| Compound | Space group | Case | Method | Remark | Volume [Å3/atom] | measured |
|---|---|---|---|---|---|---|
| NiPdGe | P4/nmm, no. 129 | - | PBEsol | - | 13 | - |
| Ac₄SiGeI₄ | P2/m, no. 10 | - | rev-vdW-DF2 | - | 41 | - |
| strontium metaniobate (SrNb₂O₆) | P3̄1m, no. 162 | -0.8% biaxial strain in the (0001) plane | HSE06 | - | 14 | unstrained SrNb2O6 (P21/c): volume = 13.18 Å³/atom (diffraction) |
| Al₂GaIn₃P₆ | C222, no. 21 | - | r2SCAN | - | 23 | - |
| ZrPdAuPb | F-43m | - | TM | - | 19 | - |
| Li2O | Pnma | - | HSE06 | - | 8 | Li2O (Fm-3m): volume = 8.19 Å³/atom (diffraction) |
| NbCuO₃ | P2₁/c, no. 14 | +1.6% biaxial strain in the (100) plane | PBEsol | - | 11 | unstrained NbCuO3 (C2/m): volume = 13.54 Å³/atom (diffraction) |
| Co₃Ta | R3̄m, no. 166 | - | EAM (force field) | - | 12 | volume = 12.21 Å³/atom (diffraction) |
| PbZn4Te5 | R-3m | at 1 GPa | r2SCAN | - | 25 | - |
| SnZn₃Ag₁₂ | P4/mmm, no. 123 | - | PET-OMAD-S (machine-learned potential) | - | 16 | - |
| ordered In₀.₄Ga₀.₆As | Imm2, no. 44 | - | WC | - | 25 | - |
| AgHSe | Cc, no. 9 | - | PBEsol | doubtful | 18 | - |
| SiCl₃ | R3̄, no. 148 | at 1.5 GPa | r2SCAN+D3(BJ) | - | 25 | - |
| L12 AgPt₃ | - | - | PET-OMat-S (machine-learned potential) | - | 16 | volume = 14.83 Å³/atom (diffraction) |
| PbAl₅Ru₆ | Cmmm, no. 65 | - | r2SCAN | - | 14 | - |
| CdSrBa₂Te₄ | P2/m, no. 10 | - | HSE06 | - | 38 | - |